Compound & Space group & System & Method & Result & experiment \\
\hline
La4PSbBi2 & P2/m & - & r2SCAN & lattice parameter along the a axis 7.947 Å; b lattice parameter 4.575 Å; c-axis length 7.964 Å; crystallographic density D$_{x}$ 6.844 g cm⁻³; mean distance to the closest neighbouring atom 3.190 Å; conventional-cell β 109.3 ° & - \\
TbRu₂B₂ & #139 & -1.5% strain applied along the [110] axis & PBEsol & lattice parameter along the a axis 3.849 Å; c-axis length 9.246 Å; crystallographic density D$_{x}$ 9.280 g cm⁻³; mean distance to the closest neighbouring atom 2.295 Å; minimum first-shell coordination distance d$_{min}$ of Tb 3.008 Å; longest Tb bond length in the first coordination shell 3.192 Å & - \\
MgInGaTe$_{4}$ & I$\bar{4}$ & - & PBEsol & lattice parameter along the a axis 6.130 Å; c-axis length 12.17 Å; crystallographic density D$_{x}$ 5.224 g cm⁻³; mean distance to the closest neighbouring atom 2.684 Å & - \\
LuBiO$_{3}$ & R$\bar{3}$ & - & r2SCAN & lattice parameter along the a axis 5.924 Å; c-axis length 14.68 Å; crystallographic density D$_{x}$ 9.643 g cm⁻³; mean distance to the closest neighbouring atom 2.202 Å; minimum first-shell coordination distance d$_{min}$ of Lu 2.188 Å; longest Lu bond length in the first coordination shell 2.302 Å & - \\
SbN9 & R-3 & - & r2SCAN+D3(BJ) & lattice parameter along the a axis 7.173 Å; c-axis length 19.18 Å; crystallographic density D$_{x}$ 2.888 g cm⁻³; mean distance to the closest neighbouring atom 1.261 Å; minimum first-shell coordination distance d$_{min}$ of Sb 2.153 Å; longest Sb bond length in the first coordination shell 2.153 Å & - \\
B$_{7}$NP$_{6}$ & I$\bar{4}$m2 & -3.6% [001] uniaxial strain & HSE06 & lattice parameter along the a axis 3.141 Å; c-axis length 29.65 Å; crystallographic density D$_{x}$ 3.129 g cm⁻³; mean distance to the closest neighbouring atom 1.884 Å; minimum first-shell coordination distance d$_{min}$ of P 1.914 Å; longest P bond length in the first coordination shell 1.921 Å & - \\
BeCuAgGeS$_{4}$ & I$\bar{4}$ & - & HSE06 & lattice parameter along the a axis 5.100 Å; c-axis length 11.45 Å; crystallographic density D$_{x}$ 4.252 g cm⁻³; mean distance to the closest neighbouring atom 2.228 Å & - \\
Cu2CdTiS2Te2 & Fmm2 & at 2 GPa & r2SCAN & lattice parameter along the a axis 8.179 Å; b lattice parameter 8.109 Å; c-axis length 11.29 Å; crystallographic density D$_{x}$ 5.384 g cm⁻³; mean distance to the closest neighbouring atom 2.388 Å; ⟨d⟩ from the Ti site to its 4 NNs 2.449 Å & - \\
GaAl$_{2}$PSb$_{2}$ & P3m1 & - & r2SCAN & lattice parameter along the a axis 4.209 Å; c-axis length 10.32 Å; crystallographic density D$_{x}$ 4.177 g cm⁻³; mean distance to the closest neighbouring atom 2.517 Å; minimum first-shell coordination distance d$_{min}$ of Al 2.361 Å; longest Al bond length in the first coordination shell 2.661 Å & - \\
LaSnO & P4/nmm & - & r2SCAN & lattice parameter along the a axis 4.086 Å; c-axis length 8.427 Å; crystallographic density D$_{x}$ 6.459 g cm⁻³; mean distance to the closest neighbouring atom 2.625 Å & - \\
AuGeAs$_{2}$ & C2/m & biaxially strained by +0.75% in the (010) plane & PBEsol & lattice parameter along the a axis 11.29 Å; b lattice parameter 3.663 Å; c-axis length 4.030 Å; crystallographic density D$_{x}$ 8.851 g cm⁻³; mean distance to the closest neighbouring atom 2.558 Å; minimum first-shell coordination distance d$_{min}$ of Ge 2.723 Å & - \\
Al$_{2}$BAs$_{3}$ & I$\bar{4}$m2 & P = 4 GPa & r2SCAN & lattice parameter along the a axis 3.719 Å; c-axis length 16.41 Å; crystallographic density D$_{x}$ 4.238 g cm⁻³; mean distance to the closest neighbouring atom 2.273 Å; minimum first-shell coordination distance d$_{min}$ of As 2.172 Å; longest As bond length in the first coordination shell 2.390 Å & - \\
In2Ga2PAs3 & R3m & at 2 GPa & r2SCAN & lattice parameter along the a axis 4.082 Å; c-axis length 40.31 Å; crystallographic density D$_{x}$ 5.352 g cm⁻³; mean distance to the closest neighbouring atom 2.464 Å; minimum first-shell coordination distance d$_{min}$ of In 2.535 Å; longest In bond length in the first coordination shell 2.613 Å & - \\
SnWMoS6 & Cm & +1% uniaxial strain along [010] & r2SCAN+D3(BJ) & lattice parameter along the a axis 15.83 Å; b lattice parameter 3.325 Å; c-axis length 7.164 Å; crystallographic density D$_{x}$ 5.512 g cm⁻³; mean distance to the closest neighbouring atom 2.434 Å; minimum first-shell coordination distance d$_{min}$ of S 2.351 Å & - \\
wurtzite CdS & P6$_{3}$mc & +0.5% [1$\bar{1}$00] uniaxial strain & r2SCAN & lattice parameter along the a axis 4.181 Å; c-axis length 6.764 Å; crystallographic density D$_{x}$ 4.703 g cm⁻³; mean distance to the closest neighbouring atom 2.548 Å; minimum first-shell coordination distance d$_{min}$ of Cd 2.548 Å; longest Cd bond length in the first coordination shell 2.553 Å & unstrained CdS (P63mc): density 4.9 g/cm³; unstrained CdS (wurtzite, P63mc): a = 4.137 Å (300 K) \\
Sb$_{4}$Se$_{3}$ & R$\bar{3}$m & -1% [1$\bar{1}$00] uniaxial strain & r2SCAN+D3(BJ) & lattice parameter along the a axis 4.087 Å; c-axis length 40.88 Å; crystallographic density D$_{x}$ 6.062 g cm⁻³; mean distance to the closest neighbouring atom 2.842 Å; minimum first-shell coordination distance d$_{min}$ of Se 2.801 Å; longest Se bond length in the first coordination shell 2.992 Å & - \\
ordered CsK$_{0.5}$Rb$_{0.5}$AuP & Pm & P = 2 GPa & HSE06 & lattice parameter along the a axis 6.241 Å; b lattice parameter 6.240 Å; c-axis length 6.549 Å; crystallographic density D$_{x}$ 5.786 g cm⁻³; mean distance to the closest neighbouring atom 2.918 Å; minimum first-shell coordination distance d$_{min}$ of P 2.396 Å & - \\
MoAs$_{2}$ & C2/m & P = 10 GPa & r2SCAN & lattice parameter along the a axis 8.922 Å; b lattice parameter 3.244 Å; c-axis length 7.614 Å; crystallographic density D$_{x}$ 8.497 g cm⁻³; mean distance to the closest neighbouring atom 2.496 Å; minimum first-shell coordination distance d$_{min}$ of Mo 2.534 Å & MoAs2 (C2/m): a = 9.07, b = 3.3, c = 7.73 Å (powder, X-ray diffraction, on the paper's own axes) \\
ordered In$_{0.2}$Ga$_{0.8}$P$_{0.2}$As$_{0.8}$ & R3m & - & HSE06 & lattice parameter along the a axis 4.044 Å; c-axis length 49.74 Å; crystallographic density D$_{x}$ 5.122 g cm⁻³; mean distance to the closest neighbouring atom 2.450 Å; minimum first-shell coordination distance d$_{min}$ of In 2.558 Å; longest In bond length in the first coordination shell 2.633 Å & - \\
ordered CsCuClI$_{0.5}$Br$_{0.5}$ & Amm2 & +4.5% [001] uniaxial strain & HSE06 & lattice parameter along the a axis 7.489 Å; b lattice parameter 4.375 Å; c-axis length 16.46 Å; crystallographic density D$_{x}$ 4.130 g cm⁻³; mean distance to the closest neighbouring atom 2.725 Å; minimum first-shell coordination distance d$_{min}$ of Cs 3.485 Å & - \\
Au$_{3}$In$_{2}$Sn & R32 & - & r2SCAN & lattice parameter along the a axis 6.431 Å; c-axis length 11.33 Å; crystallographic density D$_{x}$ 11.53 g cm⁻³; mean distance to the closest neighbouring atom 2.835 Å & - \\
ordered AlAs$_{0.4}$Sb$_{0.6}$ & I$\bar{4}$m2 & biaxially strained by -2% in the (001) plane & r2SCAN & lattice parameter along the a axis 4.147 Å; c-axis length 30.44 Å; crystallographic density D$_{x}$ 4.124 g cm⁻³; mean distance to the closest neighbouring atom 2.546 Å; minimum first-shell coordination distance d$_{min}$ of As 2.492 Å; longest As bond length in the first coordination shell 2.492 Å & - \\
Na$_{2}$AuCoO$_{4}$ & Cm & biaxially strained by -0.75% in the (100) plane & HSE06 & lattice parameter along the a axis 5.648 Å; b lattice parameter 3.647 Å; c-axis length 10.99 Å; crystallographic density D$_{x}$ 5.368 g cm⁻³; mean distance to the closest neighbouring atom 1.972 Å; minimum first-shell coordination distance d$_{min}$ of Na 2.300 Å & - \\
Ca$_{6}$GeO$_{8}$ & Fm$\bar{3}$m & - & r2SCAN & lattice parameter along the a axis 9.399 Å; crystallographic density D$_{x}$ 3.528 g cm⁻³; mean distance to the closest neighbouring atom 2.171 Å; avg. distance from Ca to its 6 NNs 2.371 Å & - \\